First-principles data

crystal & symmetry & case & experiment & functional & atomic volume [Å^3/atom] \\
\hline
Mo2CoNi & Pmmm & - & - & PBEsol & 12.6 \\
w-BN & - & - & BN (F-43m): volume 5.91 Å³/atom (diffraction) & LDA & 5.8 \\
W2Mo & I4/mmm & - & - & PET-MAD-S 1.6 (machine-learned potential) & 15.9 \\
cubic GaAs & - & -3% (111) biaxial strain & unstrained GaAs (F-43m): volume 22.59 Å³/atom (diffraction) & PBEsol & 22.0 \\
ScPd2Ga & Fm-3m & - & volume 15.97 Å³/atom (diffraction) & PET-OMAD-S (machine-learned potential) & 15.6 \\
V & Im-3m & +0.5% (001) biaxial strain & unstrained V (Im-3m): volume 13.88 Å³/atom (diffraction) & PBE & 13.5 \\
B1 PbS & - & - & volume 26.06 Å³/atom (250 K, diffraction) & PBE & 27.1 \\
rock-salt NaCl & - & -1.5% (001) biaxial strain & unstrained NaCl (Fm-3m): volume 22.43 Å³/atom (298 K, diffraction) & r2SCAN & 21.4 \\
HfNiSn half-Heusler & - & - & volume 18.77 Å³/atom (diffraction) & PBEsol & 18.3 \\
CsCl-type RhY & - & - & volume 19.77 Å³/atom (diffraction) & PBEsol & 19.4 \\
face-centered cubic Sr & - & - & volume 56.32 Å³/atom (diffraction) & PBEsol & 51.9 \\
L12 ScAl3 & Pm-3m & - & - & PBE & 17.3 \\
rock-salt MgS & Fm-3m & - & volume 17.61 Å³/atom (diffraction) & PET-OMAD-S (machine-learned potential) & 17.4 \\
Heusler ZrNi2In & - & - & - & PET-OMAD-S (machine-learned potential) & 15.1 \\
2H-SnS2 & P-3m1 & -2% (0001) biaxial strain & - & r2SCAN+D3(BJ) & 22.4 \\
PbBe2P2 & P-3m1 & - & - & LAK & 17.6 \\
Sr2ClF3 & Pn-3m & - & - & vdW-DF-C09 & 19.6 \\
zinc-blende InP & F-43m & -1% biaxial strain in the (110) plane & unstrained InP (F-43m): volume 25.41 Å³/atom (diffraction) & MACE-MPA-0 (machine-learned potential) & 26.4 \\
TaWMo2 & Cmm2 & - & - & PET-OMAD-S (machine-learned potential) & 15.9 \\
Ga2AlP2Sb & I-4m2 & - & - & r2SCAN & 23.0 \\
BeHgS2 & P-4m2 & - & - & PBEsol & 19.1 \\
beta-BaCu2S2 & - & +3% (001) biaxial strain & unstrained BaCu2S2 (Pnma): volume 19.51 Å³/atom (diffraction) & PET-OMat-S+D3(BJ) (machine-learned potential) & 19.1 \\
zinc-blende HgTe & - & at 2 gigapascals & HgTe (F-43m) at ambient pressure: volume 33.70 Å³/atom (diffraction) & PET-MAD-S 1.6 (machine-learned potential) & 34.0 \\
hcp Re & P6_3/mmc & -1.2% (0001) biaxial strain & unstrained Re (P63/mmc): volume 14.71 Å³/atom (diffraction) & r2SCAN & 14.4 \\